Calculations on a sheet of CdTeMoO6 (-1.5% uniaxial strain in its plane, at right angles to a shortest lattice vector) with PBE0@PBE yield a calculated smallest direct gap of 5.524 eV.

With HSE06 hybrid DFT, we obtain for In2GaAlSbAs3 (space group Pmm2, #25) (uniaxial [010] strain of -1%) a calculated smallest direct gap of 0.935 eV.

Calculations on rutile HfO2 (space group P42/mnm) with DFT (PBEsol) yield a calculated smallest direct gap of 4.005 eV. When HfO2 (phase not stated) is measured, the smallest direct gap is 5.9 eV.

Calculations on TiSiO4 (space group Cmmm) with DFT (PBE) yield a calculated smallest direct gap of 1.068 eV.

With r2SCAN meta-GGA, we obtain for Hf3Si5C8 (space group P-4, #81) a calculated smallest direct gap of 0.803 eV.

Calculations on a two-dimensional crystal of GaTe (biaxially strained in plane by +1.5%) with DFT (PBE) yield a calculated smallest direct gap of 1.702 eV.

With DFT-LDA, we obtain for Sr2ZrHfO6 (space group Fm-3m) a calculated smallest direct gap of 3.435 eV.

Calculations on HfSnO4 (space group Cmmm) (+2.4% uniaxial strain along [100], other dimensions held) with GW (G0W0@PBEsol) yield a calculated smallest direct gap of 3.691 eV.

Calculations on MgCd3Zn2Te6 (space group P3m1) (-1% biaxial strain in the (0001) plane) with DFT (PBEsol) yield a calculated smallest direct gap of 0.810 eV.

With HSE06@PBE, we obtain for Cd4SeTe3 (space group P3m1, #156) a calculated smallest direct gap of 1.022 eV.

With GLLB-SC, we obtain for a two-dimensional crystal of Bi3InSeSTe4 a calculated smallest direct gap of 1.797 eV.

Calculations on zinc-blende GaAs (space group F-43m) with GW (G0W0@PBE) yield a calculated smallest direct gap of 1.209 eV. As measured, it has a band gap of 1.5 eV (zincblende).

With DFT (PBE), we obtain for SnSi2C3 (space group Cm, #8) ((001) biaxial strain, ε∥ = +1.5%, ε⊥ = 0) a calculated smallest direct gap of 1.417 eV.

With HSE03, we obtain for Zn2SSe (space group R3m, #160) a calculated smallest direct gap of 2.446 eV.

Calculations on Cd2In3GaO8 (space group R-3m, #166) with PBEsol+D3(BJ) yield a calculated smallest direct gap of 0.878 eV.

Calculations on SnGeO4 (space group Cmmm, #65) (uniaxial [001] strain of +3%) with GLLB-SC yield a calculated smallest direct gap of 2.197 eV.

Calculations on Rb4Br3Cl (space group Im-3m, #229) (fixed Cs4Br3Cl cell) with r2SCAN+D4 yield a calculated smallest direct gap of 4.542 eV.

With PBE0@PBE, we obtain for PbSiC2 (space group R3m, #160) a calculated smallest direct gap of 2.094 eV.

With HSE06 hybrid DFT, we obtain for a two-dimensional crystal of In2TeSe (in-plane uniaxial ε = +1%, ⊥ shortest lattice translation) a calculated smallest direct gap of 1.879 eV.

Calculations on Cu2S (space group P43212, #96) (uniaxial [110] strain of +1%) with DFT (PBEsol) yield a calculated smallest direct gap of 0.936 eV. Experiment gives Cu2S (γ) a smallest direct gap of 1.7 eV (film, 300 K, transmission and reflection).

With HSE06@PBE, we obtain for NaAg2Br2I (space group P3m1, #156) a calculated smallest direct gap of 2.502 eV.

Calculations on SnSi5 (space group Imm2) (on the lattice of GeSi5) with DFT-LDA yield a calculated smallest direct gap of 0.418 eV.

Calculations on akimotoite (MgSiO3) (+1.5% (0001) biaxial strain) with HSE06@PBE yield a calculated smallest direct gap of 7.735 eV. In the lab, unstrained MgSiO3 (enstatite, Pbca) shows a band gap of 8.8 eV (300 K, normal-incidence specular reflectance).

With GW (G0W0@LDA), we obtain for AlSb (+1.5% (001) biaxial strain) a calculated smallest direct gap of 1.959 eV. When unstrained AlSb (zincblende, F-43m) is measured, the smallest direct gap is 2.3 eV (295 K, critical point E0, electroreflectance).

Calculations on GeSiO4 (space group C2, #5) (4 GPa) with HSE06@PBE yield a calculated smallest direct gap of 6.125 eV.

Calculations on LaYO3 (space group P3m1, #156) with HSE03 yield a calculated smallest direct gap of 5.734 eV.

With HSEsol, we obtain for SiGe3O8 (space group C2/m) a calculated smallest direct gap of 3.677 eV.

Calculations on MgZnO2 (space group P-4m2, #115) ((100) biaxial strain, ε∥ = +2.4%, ε⊥ = 0) with GW (G0W0@PBE) yield a calculated smallest direct gap of 3.287 eV. Experiment gives MgZnO2 (alloy, P63mc) a band gap of 4.5 eV (film).

With HSE06 hybrid DFT, we obtain for Li2PbGeS4 (space group I-4, #82) (-1% (001) biaxial strain) a calculated smallest direct gap of 2.580 eV.

Calculations on PbBiO2Cl (space group Cmcm) (-1% biaxial strain in the (100) plane) with DFT (PBE) yield a calculated smallest direct gap of 2.027 eV. Measurements on PbBiO2Cl (Cmcm) find an optical gap of 2.45 eV (at an unstated temperature, by diffuse reflectance, on a powder).

Calculations on ScAlIn2O6 (space group R3, #146) with PBEsol0 yield a calculated smallest direct gap of 4.840 eV.

Calculations on 1T-HfSe2 with r2SCAN meta-GGA yield a calculated smallest direct gap of 1.772 eV. In the lab, HfSe2 (P-3m1) shows a smallest direct gap of 2.02 eV (1T, reflectivity).